Calculated properties

Formula	Symmetry	System	expt.	Method	Volume [Å³/atom]
C₃H₂₀Cl₂N₂O₅Pt	P-1	under 0.5 GPa	C3H20Cl2N2O5Pt (P-1) at ambient pressure: volume 9.32 Å³/atom (150 K, diffraction)	r2SCAN+rVV10	8.5